SrScC₃ in C2/m by r²SCAN+rVV10 -> mean atomic volume 14 Å^3/atom
NaSiBO4 in I-4 by r²SCAN -> mean atomic volume 11 Å^3/atom [experimental value: NaSiBO4 (P63): volume 10.25 Å³/atom (diffraction)]
Hf₆Ge₇Se₇ in P4/nmm by r²SCAN+rVV10 -> mean atomic volume 19 Å^3/atom
La2Al2O in Fd-3m by r²SCAN -> mean atomic volume 21 Å^3/atom
PbTeSe₃ in R3c by r²SCAN+rVV10 -> mean atomic volume 32 Å^3/atom
MgNiTi₂O₆ in R3 by r²SCAN+U -> mean atomic volume 10 Å^3/atom
CaTi₂O₅ in P1 by HSE06 -> mean atomic volume 11 Å^3/atom
MoZnGa₂Al₁₂Sb₁₆ in I4̄2m by r²SCAN+rVV10 -> mean atomic volume 29 Å^3/atom